We ran PBEsol, harmonic on Cs2Ba2U2O9 in P-3m1 and found that its lowest optical phonon at Γ (negative if imaginary) by PBEsol is -72 cm⁻¹, its highest phonon at Γ without the LO shift by PBEsol is 751 cm⁻¹, its lowest phonon among the waves that double the cell (negative if imaginary) by PBEsol is -75 cm⁻¹, its most imaginary phonon (negative, or 0 if there is none) by PBEsol is -75 cm⁻¹ and its top of the phonon spectrum by PBEsol is 762 cm⁻¹.
When ThCr2Si2-type Ir2HoSi2 is calculated with PBEsol, harmonic, the lowest optical phonon at Γ (negative if imaginary) by PBEsol is 99 cm⁻¹, the highest phonon at Γ without the LO shift by PBEsol is 509 cm⁻¹, the lowest phonon among the waves that double the cell (negative if imaginary) by PBEsol is 74 cm⁻¹, the most imaginary phonon (negative, or 0 if there is none) by PBEsol is 0 cm⁻¹, the top of the phonon spectrum by PBEsol is 509 cm⁻¹ and the mean phonon frequency by PBEsol is 222 cm⁻¹.
We ran PBEsol, harmonic on TmPtZn4 in P63/mmc and found that its lowest optical phonon at Γ (negative if imaginary) by PBEsol is 48 cm⁻¹, its highest phonon at Γ without the LO shift by PBEsol is 289 cm⁻¹, its lowest phonon among the waves that double the cell (negative if imaginary) by PBEsol is 37 cm⁻¹, its most imaginary phonon (negative, or 0 if there is none) by PBEsol is 0 cm⁻¹, its top of the phonon spectrum by PBEsol is 289 cm⁻¹ and its mean phonon frequency by PBEsol is 130 cm⁻¹.
When rhombohedral TiBaO3 is calculated with PBEsol, harmonic, the lowest optical phonon at Γ (negative if imaginary) by PBEsol is 164 cm⁻¹, the highest phonon at Γ without the LO shift by PBEsol is 517 cm⁻¹, the lowest phonon among the waves that double the cell (negative if imaginary) by PBEsol is 101 cm⁻¹, the most imaginary phonon (negative, or 0 if there is none) by PBEsol is 0 cm⁻¹, the top of the phonon spectrum by PBEsol is 769 cm⁻¹ and the mean phonon frequency by PBEsol is 312 cm⁻¹. When it is measured, the highest zone-centre phonon is 522 cm⁻¹ (single crystal, Raman scattering).
We ran PBEsol, harmonic on LiPrPb6 in Fm-3m (element: Li) and found that its lowest optical phonon at Γ (negative if imaginary) by PBEsol is 30 cm⁻¹, its highest phonon at Γ without the LO shift by PBEsol is 138 cm⁻¹, its lowest phonon among the waves that double the cell (negative if imaginary) by PBEsol is 25 cm⁻¹, its most imaginary phonon (negative, or 0 if there is none) by PBEsol is 0 cm⁻¹, its top of the phonon spectrum by PBEsol is 138 cm⁻¹ and its mean phonon frequency by PBEsol is 71 cm⁻¹.
We ran PBEsol, harmonic on Ag5BiSe4 in Cmc21 and found that its lowest optical phonon at Γ (negative if imaginary) by PBEsol is 17 cm⁻¹, its highest phonon at Γ without the LO shift by PBEsol is 202 cm⁻¹, its lowest phonon among the waves that double the cell (negative if imaginary) by PBEsol is 15 cm⁻¹, its most imaginary phonon (negative, or 0 if there is none) by PBEsol is 0 cm⁻¹, its top of the phonon spectrum by PBEsol is 202 cm⁻¹ and its mean phonon frequency by PBEsol is 98 cm⁻¹.
We ran PBEsol, harmonic on NaKF2 in Fd-3m (element: K) and found that its lowest optical phonon at Γ (negative if imaginary) by PBEsol is 96 cm⁻¹, its highest phonon at Γ without the LO shift by PBEsol is 283 cm⁻¹, its lowest phonon among the waves that double the cell (negative if imaginary) by PBEsol is 75 cm⁻¹, its most imaginary phonon (negative, or 0 if there is none) by PBEsol is 0 cm⁻¹, its top of the phonon spectrum by PBEsol is 350 cm⁻¹ and its mean phonon frequency by PBEsol is 182 cm⁻¹.
We ran PBEsol, harmonic on CrLi2O4 in I-42d and found that its lowest optical phonon at Γ (negative if imaginary) by PBEsol is 108 cm⁻¹, its highest phonon at Γ without the LO shift by PBEsol is 931 cm⁻¹, its lowest phonon among the waves that double the cell (negative if imaginary) by PBEsol is 61 cm⁻¹, its most imaginary phonon (negative, or 0 if there is none) by PBEsol is 0 cm⁻¹, its top of the phonon spectrum by PBEsol is 981 cm⁻¹ and its mean phonon frequency by PBEsol is 414 cm⁻¹.
When AlGaCu2S4 in I-4 is calculated with PBEsol, harmonic, the lowest optical phonon at Γ (negative if imaginary) by PBEsol is 82 cm⁻¹, the highest phonon at Γ without the LO shift by PBEsol is 431 cm⁻¹, the lowest phonon among the waves that double the cell (negative if imaginary) by PBEsol is 65 cm⁻¹, the most imaginary phonon (negative, or 0 if there is none) by PBEsol is 0 cm⁻¹, the top of the phonon spectrum by PBEsol is 458 cm⁻¹ and the mean phonon frequency by PBEsol is 235 cm⁻¹.
When CaO in I4/mcm is calculated with PBEsol, harmonic, the lowest optical phonon at Γ (negative if imaginary) by PBEsol is 106 cm⁻¹, the highest phonon at Γ without the LO shift by PBEsol is 467 cm⁻¹, the lowest phonon among the waves that double the cell (negative if imaginary) by PBEsol is 32 cm⁻¹, the most imaginary phonon (negative, or 0 if there is none) by PBEsol is 0 cm⁻¹, the top of the phonon spectrum by PBEsol is 549 cm⁻¹ and the mean phonon frequency by PBEsol is 292 cm⁻¹. Measurements on CaO (Fm-3m) find a highest zone-centre phonon of 295 cm⁻¹ (infrared dielectric response).
When LuY2O4I in Cmc21 is calculated with PBEsol, harmonic, the lowest optical phonon at Γ (negative if imaginary) by PBEsol is 53 cm⁻¹, the highest phonon at Γ without the LO shift by PBEsol is 573 cm⁻¹, the lowest phonon among the waves that double the cell (negative if imaginary) by PBEsol is 33 cm⁻¹, the most imaginary phonon (negative, or 0 if there is none) by PBEsol is 0 cm⁻¹, the top of the phonon spectrum by PBEsol is 618 cm⁻¹ and the mean phonon frequency by PBEsol is 278 cm⁻¹.
We ran PBEsol, harmonic on Cs2LaReO6 in Fm-3m and found that its lowest optical phonon at Γ (negative if imaginary) by PBEsol is 94 cm⁻¹, its highest phonon at Γ without the LO shift by PBEsol is 824 cm⁻¹, its lowest phonon among the waves that double the cell (negative if imaginary) by PBEsol is 66 cm⁻¹, its most imaginary phonon (negative, or 0 if there is none) by PBEsol is 0 cm⁻¹, its top of the phonon spectrum by PBEsol is 824 cm⁻¹ and its mean phonon frequency by PBEsol is 278 cm⁻¹.
When TaLi2CsS4 in I-42m (element: Li) is calculated with PBEsol, harmonic, the lowest optical phonon at Γ (negative if imaginary) by PBEsol is 55 cm⁻¹, the highest phonon at Γ without the LO shift by PBEsol is 428 cm⁻¹, the lowest phonon among the waves that double the cell (negative if imaginary) by PBEsol is 27 cm⁻¹, the most imaginary phonon (negative, or 0 if there is none) by PBEsol is 0 cm⁻¹, the top of the phonon spectrum by PBEsol is 438 cm⁻¹ and the mean phonon frequency by PBEsol is 190 cm⁻¹.
We ran PBEsol, harmonic on Rh6K3Ge2Sb4 in I4/mmm and found that its lowest optical phonon at Γ (negative if imaginary) by PBEsol is 23 cm⁻¹, its highest phonon at Γ without the LO shift by PBEsol is 258 cm⁻¹, its lowest phonon among the waves that double the cell (negative if imaginary) by PBEsol is 13 cm⁻¹, its most imaginary phonon (negative, or 0 if there is none) by PBEsol is 0 cm⁻¹, its top of the phonon spectrum by PBEsol is 259 cm⁻¹ and its mean phonon frequency by PBEsol is 150 cm⁻¹.
When LiSi4C2N3 in Cmc21 is calculated with PBEsol, harmonic, the lowest optical phonon at Γ (negative if imaginary) by PBEsol is 242 cm⁻¹, the highest phonon at Γ without the LO shift by PBEsol is 1065 cm⁻¹, the lowest phonon among the waves that double the cell (negative if imaginary) by PBEsol is 107 cm⁻¹, the most imaginary phonon (negative, or 0 if there is none) by PBEsol is 0 cm⁻¹, the top of the phonon spectrum by PBEsol is 1145 cm⁻¹ and the mean phonon frequency by PBEsol is 570 cm⁻¹.